Computed values

Crystal & Symmetry & Case & Method & Remark & Result & lab value \\
\hline
cubic TaWMoRu & F-43m & - & DFT-PBEsol & - & density of states within about 0.2 eV of the Fermi energy 0.759 states/eV per atom; Fermi-surface average of v$_{F}$ 4.009 10⁵ m/s; shear modulus (VRH average) 121.8 GPa; aggregate Young's modulus Y (VRH) 320.3 GPa; C$_{11}$ 456.9 GPa; C$_{12}$ 203.3 GPa & - \\
CoCuAl2 & Fm-3m & - & DFT-PBE & - & C$_{44}$ 110.5 GPa; isotropic Poisson ratio (VRH) 0.313; speed of sound (longitudinal, polycrystalline) 6.291 km/s; polycrystalline shear wave velocity 3.280 km/s; elastic Debye temperature θ$_{D}$ 472.0 K & - \\
tetragonal HfSnC$_{2}$ & P-4m2 & - & MS2 & doubtful: it includes the strain energy of another functional's geometry & ΔH$_{f}$ 0.31 eV per atom & - \\
tetragonal TaWGe$_{4}$ & P4/mmm & - & MACE-MPA-0 (machine-learned potential) & - & ΔH$_{f}$ -0.06 eV per atom & - \\
LuCdGe & P63mc & - & DFT-r2SCAN & - & calculated bandgap 0.00 eV & - \\
trigonal TiSiC$_{2}$ & P3m1 & under uniaxial strain of +2% in the [0001] direction, other dimensions fixed & DFT-HSE06 & - & calculated minimum direct band gap 1.748 eV & - \\
cubic AlB$_{3}$P$_{4}$ & P-43m & - & PET-OMAD-S (machine-learned potential) & - & ΔH$_{f}$ -0.22 eV per atom & - \\
zinc-blende mercuric sulfide & - & - & PET-OMAD-S (machine-learned potential) & - & shear modulus (VRH average) 13.82 GPa; aggregate Young's modulus Y (VRH) 38.43 GPa; C$_{11}$ 67.40 GPa; C$_{12}$ 53.93 GPa; C$_{44}$ 22.27 GPa; isotropic Poisson ratio (VRH) 0.390 & C11 81.3 GPa (cubic), C12 62.2 GPa (β, 300 K), C44 26.4 GPa (β, 300 K) \\
fluorite CdF2 & Fm-3m & +2.25% biaxial strain in the (001) plane & GW (G0W0@PBE) & - & calculated minimum direct band gap 5.989 eV & unstrained CdF2 (Fm-3m): smallest direct gap 8.7 eV \\
Ti2MoAl5 & P4/mmm & - & PET-OMAD-S (machine-learned potential) & - & C$_{44}$ 91.10 GPa; isotropic Poisson ratio (VRH) 0.267 & - \\
wurtzite boron nitride & - & - & GFN1-xTB (tight binding) & - & bulk modulus B$_{0}$ 388 GPa & bulk modulus 400 GPa (wurtzite, 300 K) \\
orthorhombic Hf$_{3}$SnO$_{8}$ & Immm & - & DFT-PBEsol & - & speed of sound (longitudinal, polycrystalline) 6.341 km/s; polycrystalline shear wave velocity 3.390 km/s; elastic Debye temperature θ$_{D}$ 488.0 K & - \\
monoclinic LaNbSe$_{4}$ & C2/c & - & SevenNet-0 (machine-learned potential) & - & volume 27.4 Å3/atom & - \\
rock-salt CaO & Fm-3m & -1.6% uniaxial strain along [111] & DFT-PBE & - & harmonic average of the effective mass of holes over crystal directions 0.871 m_e; strain energy 2.109 meV atom⁻¹; σ$_{uniaxial}$ (tensile > 0) -2.856 GPa & - \\
trigonal SbAl$_{2}$P$_{2}$As & P3m1 & - & DFT-PBEsol & - & volume 24.0 Å3/atom & - \\
trigonal CuNiAl$_{3}$ & P3m1 & lattice parameters set to PtNiAl$_{3}$ values & DFT-PBEsol & - & avg. NN distance r$_{NN}$ 2.479 Å; mean distance between the copper site and the 11 closest atoms 2.622 Å & - \\
zinc-blende silicon carbide & - & - & DFT-PBEsol & without LO-TO splitting & highest optical phonon frequency at Γ 788 1/cm & highest zone-centre phonon 797.5 cm⁻¹ (3C (zinc blende), 292 K, FTIR reflectance) \\
cubic InB$_{3}$N$_{4}$ & P-43m & (001) biaxial strain, ε = -0.75% & MACE-MPA-0 (machine-learned potential) & - & volume 8.1 Å3/atom & - \\
rhombohedral B$_{2}$PSb & R3m & (0001) biaxial strain, ε$_{∥}$ = +3%, ε$_{⊥}$ = 0 & GW (G0W0@PBE) & - & calculated minimum direct band gap 1.730 eV & - \\
TiWC & P3m1 & - & DFT-PBEsol & - & volume 12.3 Å3/atom & - \\
rhombohedral SiTiN$_{2}$ & R-3m & - & PET-MAD-S 1.6 (machine-learned potential) & - & lowest zone-centre optic mode frequency (negative when imaginary) 258.0 1/cm & - \\
γ-titanium aluminide & - & - & vdW-DF-cx & - & density of states within about 0.2 eV of the Fermi energy 0.908 states/eV per atom; Fermi-surface average of v$_{F}$ 3.665 10⁵ m/s; isotropically averaged Drude plasma energy 4.877 eV; intraband plasma energy for polarisation parallel to the basal plane 5.055 eV; c-axis unscreened plasma energy 4.500 eV; orientationally averaged ρλ figure of merit 8.768 10⁻¹⁶ Ω m² & - \\
cubic LaZn & Pm-3m & lattice parameters set to LaCd values & DFT-PBEsol & - & avg. NN distance r$_{NN}$ 3.344 Å; mean distance between the zinc site and the 8 closest atoms 3.344 Å & - \\
LaLuV2O8 & I-4m2 & - & PET-OMAD-S (machine-learned potential) & - & volume 14.2 Å3/atom & - \\